According to PBEsol, TaWMoRu (F-43m) (+3% biaxial strain in the (001) plane) has an atomic volume of 16.0 Å³ per atom.

According to rigid-ion Morse (force field), lithium metatitanate (#15) has an atomic volume of 8.9 Å³ per atom.

According to PET-OMat-S (machine-learned potential), VF3 (R-3c) has an atomic volume of 14.1 Å³ per atom. As measured, VF3 (R-3c) has a volume of 12.95 Å³/atom (diffraction).

According to PBEsol, Cd₄HgSe₅ (#119) (+1% biaxial strain in the (100) plane) has an atomic volume of 28.7 Å³ per atom.